First-principles data

crystal, symmetry, case, expt., method, remark, result
monoclinic Hf1 Mg1 Rb2 S4, C2, -, -, DD-r²SCANH with spin-orbit coupling, -, excess of the least direct gap over the band gap by DD-r2SCANH 0.05 eV
NbVCP, P-3m1, -, -, r2SCAN, -, volume 12.4 Å³ per atom
trigonal F6 Ni2 Pd1, P3̄1m, -, -, r²SCAN+rVV10, -, density 5.31 g/cm³; energy above competing phases 11 meV/atom; cohesive energy 4.16 eV/atom
monoclinic Au1 Cl3 Rb1, C2/m, start: r²SCAN, -, G0W0 from r²SCAN, -, least direct gap by G0W0 from r2SCAN 1.35 eV; excess of the least direct gap over the band gap by G0W0 from r2SCAN 0.14 eV
monoclinic Ag2 Cr3 P2 S10, C2, -, -, r²SCAN+rVV10, the magnetic order is undecided, largest atomic moment 2.66 μB; magnetisation 0.07 T; lead of parallel spins over the best other order -16 meV per magnetic atom
hexagonal La7 Pt3, P6₃mc, -, -, r2SCAN, -, volume 30.7 Å³ per atom
orthorhombic P1 Ti3, Cmcm, -, -, r2SCAN, -, energy of formation -0.90 eV per atom
orthorhombic Ca2 Ni3 Si6, Cmmm, -, -, r2SCAN, -, net moment 0.00 μB per atom
orthorhombic Au3 Li1 Na4 O4, Pmn2₁, -, -, r²SCANh, -, energy of formation -1.11 eV per atom
monoclinic Cl4 Ge1, P2₁/c, -, -, r²SCAN+D4, -, static permittivity 3.2
orthorhombic H4 Li2 Mg1, Imma, -, -, r2SCAN, -, net moment 0.00 μB per atom
KCd(CO3)F, P-6c2, -, "volume = 14.43 Å³/atom (293 K, diffraction)", r2SCAN, -, volume 14.5 Å³ per atom